HfZr3S4Se4 (P3m1, no. 156); r2SCAN+D3(BJ); cell parameter a: 7.431 angstrom; length of lattice vector c: 6.017 angstrom; calculated density: 5.173 g/cm^3; mean NN distance: 2.588 angstrom
VHfS2Se2 (P-3m1, no. 164); rev-vdW-DF2; volume: 21.0 Å³/atom
Co4Pd4PtRu4 (I4/m, no. 87); BEEF-vdW; theoretical electronic band gap: 0.00 eV
V3Ru4Zn (R-3m, no. 166); r²SCAN; B_0: 260 GPa
C9H3Cl2NO2S (C2/c, no. 15); HSE06+D3(BJ); enthalpy of formation: -0.11 eV per atom
C6H4N2O (P21/c, no. 14), under 1 GPa pressure; r2SCAN+D4; volume: 9.6 Å³/atom [measured: C6H4N2O (P21/c) at ambient pressure: volume = 10.66 Å³/atom (295 K, diffraction)]
CaVS3 (Pnma, no. 62); PBEsol+DMFT; theoretical electronic band gap: 0.00 eV
SiAs2O7 (P63/m, no. 176); SevenNet-0+D3(BJ) (machine-learned potential); volume: 13.1 Å³/atom
Ag2BrI (P4/mmm, no. 123); r2SCAN0; theoretical electronic band gap: 2.69 eV
PbCdSe2 (P4/mmm, no. 123); r²SCAN; cell parameter a: 4.207 angstrom; length of lattice vector c: 5.949 angstrom; calculated density: 7.530 g/cm^3; mean NN distance: 2.974 angstrom
Ba2WO5 (Pnma, no. 62), shear strain of +1.5% between the [001] and [100] directions; r²SCAN (remark: doubtful); m_e*: 1.29 mₑ
InSbSe2 (C2/m, no. 12); HSE06; volume: 30.4 Å³/atom
Ga2Al3NP4 (R3m, no. 160), same cell size and shape as Ga2Al3NAs4; PBEsol (remark: doubtful: the gap is so narrow that the bands may be crossed or inverted); theoretical lowest direct band-gap energy E_dir: 0.037 eV
FeIn4 (Im-3m); MS0; enthalpy of formation: 0.07 eV per atom
Pt2Pd3Ni3 (Pmmm, no. 47); PBEsol; volume: 13.2 Å³/atom
WCrNi6 (Pmm2, no. 25); PBEsol+DMFT; largest local d moment surviving at long times in the paramagnet: 1.786 μ_B; largest instantaneous d-shell moment m_inst: 2.679 μ_B; quasiparticle mass renormalization: 2.135
Ca2ScIn3O8 (Cm, no. 8); HSE06; cell parameter a: 10.47 angstrom; lattice parameter b: 3.174 angstrom; length of lattice vector c: 10.46 angstrom; calculated density: 5.707 g/cm^3; mean NN distance: 2.148 angstrom; β (conventional cell): 90.03 degrees
TiVPtSe6 (Cm); rev-vdW-DF2; enthalpy of formation: -0.70 eV per atom
MgHg2STe2 (Cm); r²SCAN; m_e*: 0.07 mₑ
Ag3AlS4 (Amm2); PBEsol+D3 (remark: doubtful: it includes the strain energy of another functional's geometry); total energy with respect to the I-42m-ordered phase: 11.91 meV atom⁻¹
CaLa2IrO6 (R-3), on the lattice of CaLa2CoO6; PBEsol; mean NN distance: 2.054 angstrom; average distance from the Ir site to its 6 nearest neighbors: 1.964 angstrom
In5SnAsP2Te (P1); PBEsol; volume: 29.7 Å³/atom
Mo4W5 (P-3m1); r²SCAN; calculated density: 15.24 g/cm^3; mean NN distance: 2.729 angstrom; cell parameter a: 4.474 angstrom; length of lattice vector c: 8.191 angstrom; average distance from the Mo site to its 14 nearest neighbors: 2.918 angstrom
Tl2SeCl4Br2 (I4/mmm, no. 139), biaxially strained by -1.5% in the (001) plane; r²SCAN; theoretical lowest direct band-gap energy E_dir: 2.497 eV